Computed values

1. HP-clinoenstatite MgSiO3: DFT (LDA) calculated minimum direct band gap 4.864 eV [measured: MgSiO3 (enstatite, Pbca): band gap 8.8 eV (300 K, normal-incidence specular reflectance)]
2. lithium niobate-type ZnGeO3: SCAN calculated minimum direct band gap 2.288 eV
3. Sr5BiPO2 (Cm): HSEsol calculated minimum direct band gap 1.642 eV, optical transition energy (median) 4.110 eV
4. Pb2Zn2SSe3 (R3m): SG4 calculated minimum direct band gap 1.104 eV
5. Sc2C3N6 (R-3c): hybrid DFT (HSE06) calculated minimum direct band gap 4.748 eV
6. CTe2 (P42/mnm): r²SCAN+D3(BJ) calculated minimum direct band gap 1.683 eV
7. low-temperature monoclinic BaBiO3 (P21/c), +2.4% shear strain between [010] and [100]: DFT-PBEsol (remark: doubtful: the gap is so narrow that the bands may be crossed or inverted) calculated minimum direct band gap 0.901 eV
8. orthorhombic CuIrSnSe4 (No. 74): hybrid DFT (HSE06) calculated minimum direct band gap 0.947 eV
9. C26H12Se8 (P-1): HSE12 calculated minimum direct band gap 2.558 eV, harmonic mean of the directional hole effective masses 1.902 m0
10. α-As2Te3 (No. 12): DFT (LDA) calculated minimum direct band gap 0.433 eV [measured: band gap 1.0 eV (monoclinic, 0 K)]
11. rhombohedral Mg3Hg4Se2Te5 (No. 160), on the lattice of Cd3Hg4Se2Te5: hybrid DFT (HSE06) calculated minimum direct band gap 0.482 eV
12. monoclinic Au2HgSiS3Se (No. 8), on the lattice of Ag2HgSiS3Se: GW (G₀W₀@PBE) calculated minimum direct band gap 0.953 eV
13. HfZr2S3Se3 (R3), -1.5% uniaxial strain along [11-20], other dimensions held: rev-vdW-DF2 calculated minimum direct band gap 1.159 eV
14. 36H-SiC (No. 156), +1% biaxial strain in the (0001) plane: DFT-PBEsol calculated minimum direct band gap 2.826 eV [measured: unstrained SiC (3C, F-43m): smallest direct gap 6.0 eV (298 K)]
15. monoclinic CsSiH (No. 11): hybrid DFT (HSE06) calculated minimum direct band gap 1.609 eV
16. rhombohedral InGaAl5N7 (No. 160): hybrid DFT (HSE06) calculated minimum direct band gap 2.600 eV, Hill-averaged shear modulus G_H 109.5 GPa, Young's modulus (Voigt–Reuss–Hill average) 277.1 GPa, C11 374.6 GPa, C12 117.2 GPa, C13 87.23 GPa
17. tetragonal Hg2Cd5S7 (No. 119): hybrid DFT (HSE06) calculated minimum direct band gap 1.405 eV, harmonic mean of the directional hole effective masses 0.408 m0, Hill-averaged shear modulus G_H 18.61 GPa, Young's modulus (Voigt–Reuss–Hill average) 50.55 GPa, C11 90.45 GPa, C12 35.22 GPa
18. trigonal LaAuCdAs2 (No. 156): hybrid DFT (HSE06) (remark: doubtful) calculated minimum direct band gap 0.606 eV
19. C4Cl3CoO4Ge (R3): rev-vdW-DF2 calculated minimum direct band gap 2.698 eV
20. scheelite CaWO4: BEEF-vdW calculated minimum direct band gap 4.087 eV
21. antifluorite Mg2Si, +1.6% uniaxial strain along [111]: DFT-PBEsol (remark: doubtful: the gap is so narrow that the bands may be crossed or inverted) calculated minimum direct band gap 1.755 eV [measured: unstrained Mg2Si (antifluorite, Fm-3m): smallest direct gap 2.27 eV (E0 transition at k = 0, tentative assignment, electroreflectance)]
22. cubic LiHfIrSn (No. 216): hybrid DFT (HSE06) calculated minimum direct band gap 2.941 eV, harmonic mean of the directional hole effective masses 0.579 m0, Hill-averaged shear modulus G_H 89.39 GPa, Young's modulus (Voigt–Reuss–Hill average) 226.5 GPa, C11 240.5 GPa, C12 122.5 GPa
23. orthorhombic YSeCl (No. 59): rev-vdW-DF2 calculated minimum direct band gap 2.227 eV
24. tetragonal AgAuZnSiS4 (No. 82), -1% biaxial strain in the (001) plane: hybrid DFT (HSE06) calculated minimum direct band gap 2.042 eV, harmonic mean of the directional hole effective masses 0.991 m0, energy relative to the unstrained structure 1.076 meV atom⁻¹, average in-plane stress (tensile positive) -0.756 GPa
25. Zn2TiO4 (P4322), +1.5% biaxial strain in the (001) plane, other dimensions held: hybrid DFT (HSE06) calculated minimum direct band gap 4.223 eV, energy relative to the unstrained structure 5.068 meV atom⁻¹, average in-plane stress (tensile positive) 5.455 GPa [measured: unstrained Zn2TiO4 (cubic inverse spinel, Fd-3m): optical gap 3.56 eV (direct Tauc plot, phase assigned within multiphase powder, diffuse reflectance Tauc plot)]
26. orthorhombic NaS (No. 64), +1.5% shear strain between [100] and [010]: DFT (LDA) calculated minimum direct band gap 1.710 eV
27. tetragonal Li2YbLuF8 (No. 82): DFT-PBEsol (remark: 4f levels left out) calculated minimum direct band gap 7.373 eV
28. monoclinic MgBePbSiAs4 (No. 5): rev-vdW-DF2 calculated minimum direct band gap 0.269 eV
29. monoclinic N (No. 15), at 4 GPa: DFT (LDA) calculated minimum direct band gap 6.723 eV [measured: N2 (Pa-3): optical gap 8.5 eV (film, 6 K, VUV absorption)]
30. HgAl4As4Se (R3m), on the lattice of HgGa4As4Se: hybrid DFT (HSE06) calculated minimum direct band gap 1.915 eV
31. monoclinic YCuS2 (No. 12): hybrid DFT (HSE06) calculated minimum direct band gap 2.549 eV
32. orthorhombic CI2Se4 (No. 33): vdW-DF3-opt1 calculated minimum direct band gap 1.566 eV